First-principles data

Task: estimate the rMGGAC result for In2NbVO8 (P2) (remark: doubtful).
Answer: directionally averaged hole effective mass (harmonic mean) 1.392 m_0

Task: estimate the HSE result for ZrRh2Li (P4/mmm) (remark: without LO-TO splitting).
Answer: highest optical phonon frequency at Γ 451 cm-1

As measured, unstrained SiC (hexagonal, P63mc) has a band gap of 2.86 eV (single crystal, 300 K, indirect, optical absorption).
Q: What does DD-r2SCANH give for 27R-SiC (uniaxially strained by +1% along [0001])?
A: The computed VBM–CBM gap is 3.24 eV.

Q: What does r²SCAN give for NaHgI3 (C2/m)?
A: The lattice parameter a is 19.78 Å, the lattice constant b is 4.644 Å, the cell length c is 9.061 Å, the mass per unit volume is 4.943 g/cm3, the average nearest-neighbour interatomic distance is 2.875 Å and the β (conventional cell) is 102.7 degrees.

Q: What does PET-OMat-S (machine-learned potential) give for MgSiSe3 (R-3)?
A: The volume is 21.7 Å^3/atom.

Q: What does GGA-PBEsol give for MgLaScCd (F-43m) (uniaxially strained by +2% along [100])?
A: The N(E) within ~0.2 eV of E_F is 1.223 states/eV per atom, the avg. Fermi velocity v_F is 2.399 10⁵ m/s, the strain energy per atom is 1.621 meV per atom and the uniaxial stress (tension positive) is 1.066 GPa.

Q: What does DFT-LDA give for CsRb2NbSe3Te (Cm)?
A: The ΔE_f is -1.02 eV atom⁻¹.

Task: estimate the WC result for Mg4ZnO5 (Immm).
Answer: computed VBM–CBM gap 3.29 eV

Q: What does BEEF-vdW give for stannite Cu2MnSnS4 ((110)-plane biaxial strain: +1.5%)?
A: The volume is 21.6 Å^3/atom.

Experiment gives CaMnSi2O6 (C2/c) a volume of 11.48 Å³/atom (diffraction).
Q: What does r²SCAN give for CaMnSi2O6 (R-3)?
A: The volume is 12.6 Å^3/atom.

Q: What does GGA-PBEsol give for CaMgLaAg (F-43m) (remark: without LO-TO splitting)?
A: The highest optical phonon frequency at Γ is 210 cm-1.

Task: estimate the MACE-MPA-0 (machine-learned potential) result for K3RbSr4Bi4 (I4mm).
Answer: transverse wave speed c_T in a polycrystalline solid 1.145 km s⁻¹ and Debye temperature from elastic wave velocities 106.9 K

Q: What does vdW-DF2 give for IrPd (R-3m)?
A: The N(E) within ~0.2 eV of E_F is 1.610 states/eV per atom, the avg. Fermi velocity v_F is 3.824 10⁵ m/s, the intraband plasma frequency ω_p (isotropic average) is 7.125 eV, the free-carrier plasma energy in the ab plane is 7.175 eV, the bare c-axis plasma frequency ω_p,c is 7.026 eV and the ρ_0λ averaged over transport directions is 4.953 10⁻¹⁶ Ω m².

Task: estimate the r²SCAN result for Ca2Zn3CdSe2Te4 (C2).
Answer: computed minimum direct band gap 1.478 eV

Task: estimate the r²SCAN result for Co2PdSn4 (R-3m) (+1.5% biaxial strain in the (0001) plane) (remark: without LO-TO splitting).
Answer: highest optical phonon frequency at Γ 206 cm-1

Task: estimate the GGA-PBEsol result for Ti2Rh2AsP (P-4m2).
Answer: ΔE_f -0.96 eV atom⁻¹